Calculations on the (100) surface of MnP-type WP (Pnma) (8.5 Å film) with PBEsol yield an E$_{vac}$ − E$_F$ of 5.00 eV.
With PBE, we obtain for a (111)-oriented film of Pt3 Zn1 (film thickness ~9 Å) an E$_{vac}$ − E$_F$ of 5.22 eV.
With LDA, we obtain for the C3 Nb2 Ta1(001) surface (I4/mmm, tetragonal) (6.7 Å thick) an E$_{vac}$ − E$_F$ of 3.76 eV.
With LDA, we obtain for the Ga2 Te5(100) surface (I4/m, tetragonal) (3.9 Å thick) an E$_{vac}$ − E$_F$ of 5.76 eV.
Calculations on the (001) surface of CoNiSi2 (P21) (13.3 Å film) with LDA yield an E$_{vac}$ − E$_F$ of 5.01 eV.
With PBEsol, we obtain for the Ga1 Li2 Pd1(110) surface (F$\bar{4}$3m, cubic) (12.8 Å thick) an E$_{vac}$ − E$_F$ of 3.79 eV.
Measurements on Pb (Fm-3m) find a work function of 4.14 eV (photoelectric). With LDA, we obtain for the hexagonal close-packed Pb(0001) surface (17.5 Å thick) an E$_{vac}$ − E$_F$ of 4.06 eV.
With LDA, we obtain for the (110) surface of CuCoAl2 (P4/mmm) (6.0 Å film) an E$_{vac}$ − E$_F$ of 4.94 eV.
With LDA, we obtain for a 2D sheet of Cl2 Co1 (P$\bar{3}$m1, trigonal) (3-layer-thick film) an E$_{vac}$ − E$_F$ of 6.23 eV.
When Cu1 O1 (tenorite, C2/c) is measured, the work function is 5.3 eV. With LDA, we obtain for the Cu1 O1(10$\bar{1}$0) surface (P6$_3$mc, hexagonal) (8.1 Å thick) an E$_{vac}$ − E$_F$ of 6.08 eV.
Measurements on Pd (fcc, Fm-3m) find a work function of 5.12 eV. With revPBE, we obtain for the Pd(001) surface (11.7 Å thick) an E$_{vac}$ − E$_F$ of 4.94 eV.
In the lab, Fe1 La1 Si1 (P4/nmm) shows a work function of 3.2 eV (powder). Calculations on the Fe1 La1 Si1(100) surface (P4/nmm, tetragonal) (16.2 Å thick) with r2SCAN (remark: doubtful) yield an E$_{vac}$ − E$_F$ of 3.10 eV.
With LDA, we obtain for the Ta1 Ti1 W2(010) surface (Cmm2, orthorhombic) (6.8 Å thick) an E$_{vac}$ − E$_F$ of 4.99 eV.
Calculations on a (110)-oriented film of Al (film thickness ~10 Å) with r2SCAN yield an E$_{vac}$ − E$_F$ of 4.01 eV.
Calculations on the (10-10) surface of Lu4IrCuZn2 (R-3m) (4.1 Å film) with r2SCAN yield an E$_{vac}$ − E$_F$ of 3.19 eV.
With LDA, we obtain for the (101) surface of TiSb2 (I4/mcm) (10.8 Å film) an E$_{vac}$ − E$_F$ of 4.56 eV.
With r2SCAN, we obtain for the (010) surface of GaAlSb2 (Cm) (8.4 Å film) an E$_{vac}$ − E$_F$ of 4.64 eV.
With PBEsol, we obtain for the (111) surface of NiAs2 (Fm-3m) (16.7 Å film) an E$_{vac}$ − E$_F$ of 4.87 eV.
Calculations on the As2 Ir2 La1(110) surface (P4/nmm, tetragonal) (8.7 Å thick) with PBE yield an E$_{vac}$ − E$_F$ of 3.96 eV.
With PBEsol, we obtain for As substituting for Te (6-fold site) in a sheet of Sc2Te3 (8.33% As) an E$_{vac}$ − E$_F$ of 5.56 eV.
Calculations on the ordered HfSi$_{0.5}$Sn$_{0.5}$(010) surface (P2$_1$/m, monoclinic) (7.8 Å thick) with PBE yield an E$_{vac}$ − E$_F$ of 3.84 eV.
With PBEsol, we obtain for the Cu2 P2 Zr1(0001) surface (P$\bar{3}$m1, trigonal) (18.2 Å thick) an E$_{vac}$ − E$_F$ of 4.63 eV.
With PBEsol, we obtain for the C3 Ge2 Si4 Sn1(100) surface (I$\bar{4}$m2, tetragonal) (6.9 Å thick) an E$_{vac}$ − E$_F$ of 4.60 eV.
With PBEsol+D3, we obtain for the (010) surface of Mg2Bi (Amm2) (5.3 Å film) an E$_{vac}$ − E$_F$ of 3.30 eV.
With PBE, we obtain for the marcasite FeTe$_2$(010) surface (Pnnm, orthorhombic) (9.2 Å thick) (remark: doubtful) an E$_{vac}$ − E$_F$ of 4.56 eV.
With rev-vdW-DF2, we obtain for the ordered Hf$_{0.5}$Ti$_{1.5}$N(010) surface (Amm2, orthorhombic) (6.9 Å thick) an E$_{vac}$ − E$_F$ of 3.66 eV.
Calculations on the α-NiS(11$\bar{2}$0) surface (5.1 Å thick) with LDA yield an E$_{vac}$ − E$_F$ of 5.20 eV.
With r2SCAN, we obtain for a (100)-oriented film of Al1 Mn2 Sb1 (≈10-Å-thick layer with the outermost Sb substituted by Bi, indices in the ordered crystal's lattice basis) an E$_{vac}$ − E$_F$ of 4.05 eV.
Calculations on the Nb1 O4 Ti1(100) surface (I$\bar{4}$m2, tetragonal) (3.9 Å thick) with PBEsol yield an E$_{vac}$ − E$_F$ of 3.99 eV.
With LDA, we obtain for the (100) surface of ReGe2 (C2/m) (8.0 Å film) an E$_{vac}$ − E$_F$ of 4.92 eV.
With PBE, we obtain for the Hf1 Ir3(111) surface (Pm$\bar{3}$m, cubic) (9.1 Å thick) an E$_{vac}$ − E$_F$ of 4.90 eV.
With PW91, we obtain for a 2D sheet of ordered ZrTe$_{1.5}$Se$_{0.5}$ an E$_{vac}$ − E$_F$ of 4.89 eV.